Compound  Symmetry  Theory  Result  experimental value
Ba1 Cu1 Sc1 Se3  Cmcm  DFT-HSE06  theoretical direct band gap 1.75 eV  -
NaAsS2  C2/c  DFT-PBE  mean atomic volume 23.4 Å^3/atom  NaAsS2 (P21/c): volume = 23.13 Å³/atom (diffraction)